Calculated properties

| Formula | Space group | System | Method | Remark | Result | expt. |
|---|---|---|---|---|---|---|
| germanium oxide (GeO2) | Ima2, orthorhombic | B substituting for Ge, 1 out of 12 | PBEsol | - | M_tot per cell 1 μ_B; highest spin magnetic moment among all atomic sites 0.377 μ_B | - |
| BaRh6Ge4 (barium rhodium germanide) | P-6m2, hexagonal | neutral missing Rh atom (5-fold site), 33-atom supercell, elemental reference states | r2SCAN | - | defect formation enthalpy ΔHf 1.9 eV | - |
| Mn3AuN | Pm-3m | C substituting for N, 1 in 8 | PBEsol | not the ground state | ΔE_sub 1.2 eV | - |
| Cs2Ag2ZrS3Se | P1 | neutral Ag vacancy (site 1 of 2), 36-atom cell, from the pure elements | MACE-MPA-0 (machine-learned potential) | - | defect formation enthalpy ΔHf 0.6 eV | - |
| RaI4 (radium iodide) | P-1, triclinic | - | HISS | - | theoretical Eg (direct) 2.711 eV | - |
| Ga2AlBAs4 | R3m, rhombohedral | neutral missing Al atom, 72-atom supercell, elemental reference states | optPBE-vdW | doubtful: it includes the strain energy of another functional's geometry | defect formation enthalpy ΔHf 2.3 eV | - |
| Hf3NbAl2C2 (hafnium niobium aluminum carbide) | P3m1, trigonal | - | r2SCAN | - | cell volume per atom 16 Å³/atom | - |
| Hf2Ge (hafnium germanide) | I4/mcm, tetragonal | (100) surface, slab thickness = 9.8 Å | PBEsol | - | theoretical band gap 0.0 eV | bulk Hf2Ge (I4/mcm): band gap = 0 eV (metallic, no gap) |
| MnRhNiGa intermetallic | F-43m, cubic | - | r2SCAN | - | E_form -0.5 eV/atom | - |
| Ag2CdGeTe4 | I-4, tetragonal | - | SCAN+rVV10 | - | theoretical largest eigenvalue gap in the neighborhood of the Fermi level 0.393 eV; theoretical HOMO-LUMO energy gap ΔEHL 0.125 eV | - |
| MgZrSb (magnesium zirconium antimonide) | P4/nmm, tetragonal | (100) surface, slab thickness = 10.8 Å | r2SCAN | - | surface energy per unit area 1.2 J m⁻² | - |
| Ni8Cu2Au intermetallic | C2/m, monoclinic | - | EAM (force field) | - | arithmetic mean of the Voigt and Reuss shear moduli 65.04 GPa; modulus of elasticity (Hill average) 171.0 GPa; highest Γ-point phonon frequency of the simulation cell 291.9 1/cm; excess enthalpy over a mechanical mixture of C2/m Ni8Cu3 and C2/m Ni8Au3 -10.24 meV atom⁻¹; Poisson's ratio (Voigt–Reuss–Hill average) 0.315; aggregate compressional wave velocity VP 4.818 km/s | - |
| ordered Ga0.5Al0.5P | C2, monoclinic | neutral missing Al atom (site 1 of 4), 32-atom supercell, elemental reference states | PBEsol | - | defect formation enthalpy ΔHf 4.7 eV | - |
| Ca2AgCu3P4 (calcium silver copper phosphide) | P-4m2, tetragonal | Sb substituting for P (site 3 of 3), dopant: Sb, 25% | HSEsol | - | electronic DOS in a window of about ±0.4 eV centered on the Fermi energy 0.257 states/eV per atom | - |
| CsPb2F5 (cesium lead fluoride) | I4/mmm, tetragonal | - | r2SCAN | - | E_form -2.6 eV/atom | - |
| orthorhombic perovskite sodium iron trifluoride(100) surface | - | slab thickness = 8.5 Å | PBEsol | - | highest spin magnetic moment among all atomic sites 3.502 μ_B | - |
| U2Ru2Sn intermetallic | P4/mbm, tetragonal | Zn substituting for Sn, 1 out of 6 | LDA+SOC | doubtful: it includes the strain energy of another functional's geometry | ΔE_sub 0.9 eV | - |
| Mg2Cd3S4Se | R3m, rhombohedral | - | PBEsol | - | E_form -0.9 eV/atom | - |
| Sc3Mn2PdGe3 (scandium manganese palladium germanide) | Amm2, orthorhombic | (010) surface, slab thickness = 22.5 Å | HSE03 | not the ground state | theoretical band gap 0.0 eV | - |
| CuPN2 | I-42d | Pt substituting for P, 6.25% Pt | PBEsol | - | M_tot per cell 0.999 μ_B; highest spin magnetic moment among all atomic sites 0.228 μ_B | - |
| Hf6Ta2Si2GeC | C2, monoclinic | - | BLYP | doubtful: it includes the strain energy of another functional's geometry | E_form -0.3 eV/atom | - |
| LaAuAs (lanthanum gold arsenide) | P3m1, trigonal | - | LDA | - | electronic DOS in a window of about ±0.4 eV centered on the Fermi energy 0.555 states/eV per atom | - |
| Pd2Cu intermetallic | I4/mmm, tetragonal | (110) surface, slab thickness = 9.6 Å | r²SCAN+SOC | - | electronic DOS in a window of about ±0.2 eV centered on the Fermi energy 1.102 states/eV per atom | - |
| plumboselite (Pb3SeO5) | - | free-standing 2D crystal, 1L | LDA | doubtful: it includes the strain energy of another functional's geometry | E_form -1.3 eV/atom | - |